Hg3(BO3)2 in R-3c by r²SCAN -> heat of formation -1.42 eV/atom
TiOs2Be2 in I4/mmm, #139 by r²SCAN -> total magnetic moment per atom 0.00 μB per atom
rhombohedral YOCl by r²SCAN -> total magnetic moment per atom 0.00 μB per atom
CdSn2Cl6 in R-3m, #166, (10-17) surface by r2SCAN+rVV10 -> E_surf 0.15 J/m2
NaGe3P3 in Pmc21 by r²SCAN -> density 3.48 g/cc, decomposition energy (negative if stable) -20 meV per atom, crystal binding energy relative to isolated atoms 3.49 eV/atom
ZrN/HfO2 (1.8 nm)/SiO2 (0.7 nm) stack with 1 Ti in the cap plane, 3 vacancies in the oxygen plane and 4 vacancies in the contact plane by PBEsol interface line-up with HSE06 oxide band edges -> Φ_m,eff 4.18 eV
Ti2AlC MAX phase by r²SCAN -> heat of formation -0.79 eV/atom
SrTaSbO6 in P312, #149 by PBE -> density 5.98 g/cc, decomposition energy (negative if stable) 42 meV per atom, crystal binding energy relative to isolated atoms 5.87 eV/atom
4H-SiC, doped with 10^19.3 cm⁻³ Al, grown at 1600 °C with anion share 1 and 10^0 bar of hydrogen by VASP (PBEsol with hybrid band edges) (remark: hydrogen from H2 or its compound with the anion, whichever gives it the lower chemical potential) -> base-10 logarithm of the hole concentration per cm³ 16.88, acceptor ionisation energy 0.354 eV, solute supersaturation Δμ -0.0978 eV
ilmenite-type LiTaO3 by r²SCAN -> heat of formation -2.89 eV/atom [experiment: LiTaO3 (rhombohedral, R3c): formation enthalpy -1416 kJ/mol (powder, 298 K, oxide melt solution calorimetry with thermochemical cycle)]
TbTh2Al6 in P6/mmm, #191 by r²SCAN -> density 6.46 g/cc, decomposition energy (negative if stable) 35 meV per atom, Fermi-level density of states 0.44 per eV per atom
TaGa3 in I4/mmm, (112) surface by r²SCAN -> E_surf 1.24 J/m2
GaIn3P4 on GaAs at +2.5% strain, cation first by PBEsol -> magnitude of the barrier strain 0.581 %
PbPtO2 in Imma, #74 by HSE06 -> theoretical smallest direct gap 0.67 eV
Pd2Ag3Au4 in Cm, #8, (001) surface by RPBE -> E_ads(O) from RPBE 2.52 eV, energy of adsorption of OOH (GGA-RPBE) 4.30 eV, ΔE(*O) − ΔE(*OOH) (GGA-RPBE) -1.78 eV
CN|Si3Ge1|H with 20×10¹² holes per cm² by our DFT code (LDA, charged gate) -> Stark shift of the band gap -116 meV
Ho2RuPt in P4/mmm by r²SCAN -> volume per atom 19.8 Å^3/atom
Si: silicon with 1 As and 1 Sb added, and 3 Si removed, in charge state −1, structure 3e5df5 by our DFT code (PBEsol) -> ΔE vs. initial structure -0.35 eV
YZrF7 in P21 by r²SCAN -> density 3.73 g/cc, decomposition energy (negative if stable) 19 meV per atom, crystal binding energy relative to isolated atoms 6.00 eV/atom
Hf4MoC3N2 in R-3m, #166 by r²SCAN -> heat of formation -1.24 eV/atom
3C-SiC(111) Si face with a mixed CN/I (2:1) termination at a strain of −1% by PBEsol -> reaction energy for surface grafting 0.386 eV per site
1.7% compressively strained CN/Ge2Si4/H electron-doped to 2.5 × 10^13 cm^-2 by VASP (PBE, rigid bands) -> Stark shift of the band gap 173 meV, CET 1.85 nm
Rb2SbF5 in Cmcm, #63 by r²SCAN -> density 4.32 g/cc, decomposition energy (negative if stable) -57 meV per atom, crystal binding energy relative to isolated atoms 3.88 eV/atom
crystal of BP with beryllium doping of 10^19 per cm³, thermally annealed at 600 °C following 1100 °C growth at anion share 0.5 under hydrogen at 10^−1 bar by VASP (PBEsol with hybrid band edges) -> base-10 logarithm of the hole concentration per cm³ 18.76, solute supersaturation Δμ 0.0536 eV